{"formula": "GeSb2Se2Te2", "sg": "#160", "case": "two-dimensional (2D) nanosheet, 2-layer", "xc": "DFT-HSE06", "calculated bandgap energy [eV]": 0.32}
{"formula": "MoSTe", "sg": "#160", "xc": "PBE+D3(BJ)", "atomic volume [A^3/atom]": 20.4}
{"formula": "Li2Ag", "sg": "R3m", "xc": "DFT-PBE", "atomic volume [A^3/atom]": 17.6}
{"formula": "CdHgSeTe", "sg": "#160", "xc": "HSE03", "calculated occupied-unoccupied gap [eV]": 0.096}
{"formula": "Mo2CSi", "sg": "#31", "case": "(100) face, thickness t = 7.5 Å", "xc": "DFT (LDA)", "calculated bandgap energy [eV]": 0.00}
{"formula": "TiAl2", "sg": "I41/amd", "case": "(001) surface, 17.9 Å film", "xc": "DFT-PBE", "density of states within about 0.2 eV of the Fermi energy [states/eV per atom]": 0.452}
{"formula": "ScInAlN3", "sg": "#156", "case": "(11-20) face, thickness t = 9.4 Å", "xc": "DFT-PBEsol", "mean NN distance [angstrom]": 2.057, "slab thickness between the outermost nuclei [angstrom]": 8.061, "shortest nearest-neighbor distance [angstrom]": 1.894}
{"formula": "tetragonal tungsten(VI) oxide", "sg": "#129", "case": "phosphorus incorporated on the oxygen sublattice (next to 1 W), doped at 1 in 24, biaxially strained by -0.8% in the (001) plane", "xc": "DFT (LDA)", "remark": "doubtful: the moment doesn't fit the electron count, so bands are partly filled on this k-mesh", "total spin moment per cell [Bohr magnetons]": 1.222, "maximum site-projected spin moment [Bohr magnetons]": 0.301}
{"formula": "ZrN", "sg": "P63/mmc", "case": "C substituting for N, 1 in 18", "xc": "DFT-PBEsol", "remark": "doubtful: it includes the strain energy of another functional's geometry", "energy of substitution [eV]": 2.56}
{"formula": "VNi2", "case": "(001)-oriented film, thickness ~8 Å, Pt replacing the outermost Ni atoms", "xc": "DFT-PBEsol", "density of states within about 0.2 eV of the Fermi energy [states/eV per atom]": 1.071}
{"formula": "L12 CuNi3", "case": "(111) face, thickness t = 8.1 Å", "xc": "DFT-r2SCAN", "remark": "doubtful: it includes the strain energy of another functional's geometry", "surface energy σ [J/m2]": 2.01}
{"formula": "Ti2PtNiSi2", "sg": "Pmc21", "xc": "DFT-PBE", "lowest zone-center optical phonon frequency (negative if imaginary) [cm^-1]": 94.77}
{"formula": "PdSeS", "sg": "#29", "xc": "DFT-HSE06", "remark": "doubtful: the k-points may have missed a band edge, or a crossing of bands", "calculated bandgap energy [eV]": 0.25, "lab value": "PdSeS (PdS2 type): band gap = 0.65 eV"}
{"formula": "Pb2ZrTiO6 (PZT 50/50)", "sg": "#107", "case": "fluorine incorporated on the oxygen sublattice (site 2 of 3), substituted fraction x = 1/18", "xc": "DFT-HSE06", "calculated width of the largest electronic gap close to EF [eV]": 2.977, "calculated occupied-unoccupied gap [eV]": 0.000}
{"formula": "BaHg", "sg": "#221", "case": "neutral barium vacancy defect, Ba-rich limit, 32-atom supercell", "xc": "SCAN", "remark": "doubtful: it includes the strain energy of another functional's geometry", "formation enthalpy [eV]": 1.97}
{"formula": "InGa3Se3S", "sg": "#156", "xc": "DFT (LDA)", "remark": "doubtful: it includes the strain energy of another functional's geometry", "ΔHf [eV atom⁻¹]": -0.54}
{"formula": "HfGe5N8", "sg": "I-4", "case": "neutral N vacancy (next to 3 Ge), 28-atom cell, from the pure elements", "xc": "DFT-PBE", "remark": "doubtful: it includes the strain energy of another functional's geometry", "formation enthalpy [eV]": 1.98}
{"formula": "InGa3PSb3", "sg": "#6", "xc": "MACE-MPA-0 (machine-learned potential)", "longitudinal sound speed in the polycrystalline material [km/s]": 3.960, "polycrystalline transverse sound velocity [km/s]": 2.157, "Debye temperature ΘD from the average sound velocity [K]": 233.1}
{"formula": "Mo3WSi8", "sg": "#71", "case": "(010) face, thickness t = 3.9 Å", "xc": "DFT-PBEsol", "mean NN distance [angstrom]": 2.486, "slab thickness between the outermost nuclei [angstrom]": 2.458, "shortest nearest-neighbor distance [angstrom]": 2.432}
{"formula": "Ag3CuI4", "sg": "#215", "xc": "PBE+D3", "calculated bandgap energy [eV]": 1.01}
{"formula": "MoTe2 (molybdenum ditelluride)", "case": "neutral tellurium vacancy defect in a sheet, Mo-rich limit, 36-atom supercell", "xc": "PET-OMat-S (machine-learned potential)", "formation enthalpy [eV]": 2.26}
{"formula": "PdSe2 (palladium diselenide)", "sg": "#205", "case": "(100) face, thickness t = 15.8 Å", "xc": "DFT-r2SCAN", "vacuum work function [eV]": 5.04, "lab value": "PdSe2 (puckered pentagonal layered, Pbca): work function = 4.88 eV (film, 20 layers, Kelvin probe force microscopy)"}
{"formula": "Mo3W3CoIr", "sg": "#146", "xc": "DFT (LDA)", "magnetic moment per atom [Bohr magnetons per atom]": 0.16}
{"formula": "3R-MoSSe", "sg": "R3m", "xc": "LDA (VWN)", "calculated bandgap energy [eV]": 0.62, "lab value": "MoSSe (P3m1): band gap = 1.96 eV (film, 1 layer, 13 K, scanning tunnelling spectroscopy)"}
{"formula": "AlB2-type niobium diboride", "case": "hafnium incorporated on the niobium sublattice, doped at 1 in 8, biaxially strained by +1.2% in the (0001) plane", "xc": "PET-OMAD-S (machine-learned potential)", "energy of substitution [eV]": -0.95}
{"formula": "dhcp aluminum", "case": "+2% biaxial strain in the (0001) plane", "xc": "PBE+D3(BJ)", "density of states within about 0.4 eV of the Fermi energy [states/eV per atom]": 0.412}
{"formula": "B1 aluminum nitride", "xc": "SevenNet-0 (machine-learned potential)", "atomic volume [A^3/atom]": 8.4, "lab value": "AlN (P63mc): volume = 10.43 Å³/atom (diffraction)"}
{"formula": "YNi2B2C (yttrium nickel borocarbide)", "sg": "#139", "case": "(100) face, thickness t = 3.5 Å", "xc": "DFT-PBEsol", "mean NN distance [angstrom]": 1.797, "slab thickness between the outermost nuclei [angstrom]": 1.948, "shortest nearest-neighbor distance [angstrom]": 1.471}
{"formula": "VSb2 (vanadium diantimonide)", "sg": "#140", "case": "(101) face, thickness t = 6.3 Å", "xc": "DFT-r2SCAN", "remark": "doubtful", "magnetic moment per atom [Bohr magnetons per atom]": 0.30}
{"formula": "Li4ScNbN4", "sg": "#10", "xc": "DFT-PBEsol", "ΔHf [eV atom⁻¹]": -1.13}
{"formula": "Si3H", "sg": "#164", "case": "two-dimensional (2D) nanosheet, 2-layer", "xc": "rev-vdW-DF2", "CBM effective mass [m0]": 0.22}
{"formula": "Sb8TeSe4S7", "sg": "#6", "xc": "r2SCAN+rVV10", "calculated bandgap energy [eV]": 0.91}